crystal & space group & system & functional & ionization energy [eV] & experiment \\
\hline
B1 AlN & - & (110) slab, d$_{slab}$ = 5.7 Å & PBEsol & 4.66 & AlN (P63mc): ionisation energy 9.5 eV (air-exposed epitaxial film, unchanged after sputter and anneal, synchrotron ARUPS) \\
alpha-quartz O$_{2}$Si & - & (0001) slab, d$_{slab}$ = 11.0 Å & PBEsol+D3(BJ) & 8.39 & O2Si (amorphous): ionisation energy 9.4 eV \\
BInP$_{2}$ & #160 & (11-20) slab, d$_{slab}$ = 5.5 Å & RPBE & 4.09 & - \\
Zr4CAs4 & I4/mmm & (100) surface, 9.3 Å film & PBEsol & 4.50 & - \\
WS2 & P63/mmc & sheet, 2 layers & LDA & 5.38 & WS2 (R3m): ionisation energy 5.74 eV (film, 1 layer) \\
AlSb & - & (11-20)-cut slab, ca. 11 Å thick, outermost antimony exchanged for phosphorus & LAK & 5.61 & - \\
LaLuO$_{3}$ & #156 & (11-20) slab, d$_{slab}$ = 7.5 Å & SCAN & 4.39 & - \\
Ga4AlP2As3 & R3m & (11-20) surface, 3.9 Å film & LDA & 5.58 & - \\
diamond cubic Si & Fd-3m & (111) surface, 15.7 Å film, hydrogen-capped & PBEsol & 4.70 & - \\
half-Heusler LuPtBi & F-43m & (110) surface, 9.2 Å film & PBE & 3.66 & - \\
AsGa$_{3}$P$_{2}$ & #119 & (100) slab, d$_{slab}$ = 3.9 Å & PBE & 5.23 & - \\
CdTe & - & (110) film, about 14 Å thick, with Se for the outermost Te & MS2 & 5.47 & - \\